Q: What does PBE give for zinc-blende ZnS (space group #216) (biaxial ε_∥ = -0.5%, (001) plane)?
A: The volume is 20.6 Å³/atom.
Measurements on unstrained ZnS (F-43m) find a volume of 20.51 Å³/atom (diffraction).

Task: estimate the SevenNet-0 (machine-learned potential) result for spinel MgCr₂S₄ (under an applied pressure of 5 GPa).
Answer: volume 17.9 Å³/atom

Q: What does AM05 give for K2MgH4 (space group I4/mmm) (remark: without LO-TO splitting)?
A: The top optical phonon is 1154 cm-1.

Q: What does r²SCAN+D3(BJ) give for CaCdZn (space group #46)?
A: The computed band gap is 0.00 eV.

Task: estimate the PET-MAD-S 1.6 (machine-learned potential) result for TiTa2NbC4 (space group P2/m) (+1.5% biaxial strain in the (001) plane).
Answer: volume 11.1 Å³/atom

Q: What does LDA give for MgZnIn₄O₈ (space group #216)?
A: The mean electron mass is 0.20 m_e.

Q: What does LDA give for TiSi (space group #65) (under uniaxial strain of -1.6% in the [001] direction)?
A: The volume is 13.8 Å³/atom.

Task: estimate the PET-OMat-S (machine-learned potential) result for WC₂ (space group #180).
Answer: volume 8.9 Å³/atom